{"formula": "hexagonal ZnNiDy", "sg": "P-62m, no. 189", "xc": "DFT (r2SCAN)", "volume [Å³/atom]": 17.4}
{"formula": "TlSn2As2", "sg": "R-3m", "xc": "r²SCAN+rVV10", "density [g/cm³]": 7.38, "energy above competing phases [meV/atom]": -12, "cohesive energy [eV/atom]": 3.20, "states at Fermi level [per eV per atom]": 0.25}
{"formula": "(001) tetragonal Th2N2Te surface", "sg": "I4/mmm, no. 139", "case": "alternate slab termination", "xc": "r²SCAN+rVV10", "remark": "may be polar", "surface energy [J/m2]": 1.75}
{"formula": "CAN-SiO2 (445 K, 3 bar)", "xc": "PBE-D3(BJ)", "energy above the quartz form [kJ/mol per T]": 10.4}
{"formula": "monoclinic CuYCaCl6", "sg": "C2, no. 5", "xc": "r²SCAN+rVV10", "formation energy [eV/atom]": -2.21}
{"formula": "four-coordinate Cl with Ti and Si neighbors in Y2O3 (Δμ(O) = −4 eV)", "xc": "hybrid DFT (HSE06)", "remark": "Fermi level 2 eV below the conduction edge", "formation energy [eV]": 1.91}
{"formula": "KPt2", "sg": "P6/mmm", "case": "(0001) surface", "xc": "DFT (PBE)", "surface energy [J/m2]": 0.44}
{"formula": "monoclinic ScOF", "xc": "hybrid DFT (HSE06)", "calculated band gap [eV]": 6.42}
{"formula": "(110) cubic SnLaLi surface", "sg": "F-43m, no. 216", "xc": "DFT (PBE)", "ionization energy [eV]": 3.36}
{"formula": "Hf15NbNi16Sn16", "sg": "I-43m", "xc": "DFT (r2SCAN)", "density [g/cm³]": 10.42, "energy above competing phases [meV/atom]": 1, "cohesive energy [eV/atom]": 5.42, "states at Fermi level [per eV per atom]": 0.14}
{"formula": "Tl in Cu at 230 °C and −1.5 GPa", "xc": "PBEsol barriers and modes in the five-frequency model", "remark": "positive pressure is hydrostatic tension", "log10 of the solute's D in cm²/s": -20.58}
{"formula": "monoclinic RbAuI4O12", "sg": "C2, no. 5", "xc": "hybrid DFT (HSE06)", "calculated band gap [eV]": 3.73, "experimental value": "band gap 2.5 eV"}
{"formula": "vacancy on a threefold site of HfO2 at a relative chemical potential Δμ(O) of −3.7 eV", "xc": "Our DFT code (r²SCAN, Freysoldt)", "remark": "Fermi level 2 eV below the conduction edge", "formation energy [eV]": 2.17}
{"formula": "H in a dilute Ir–Ru alloy (10000 ppm Ru) subjected to +0.75 GPa at 480 °C", "xc": "VASP (PBEsol)", "remark": "positive pressure is hydrostatic tension", "migration barrier [eV]": 0.507, "trap's binding energy [eV]": 0.0708, "log10 of the apparent Sieverts' constant in mol/(m³ Pa^½)": -5.55, "log10 of the permeability in mol/(m s Pa^½)": -15.50}
{"formula": "Li3OI", "sg": "Cmcm", "xc": "DD-r²SCANH with spin-orbit coupling", "calculated band gap [eV]": 5.09}
{"formula": "LaBi2O4Br", "sg": "P4/mmm", "xc": "hybrid DFT (HSE06)", "calculated least direct gap [eV]": 2.83}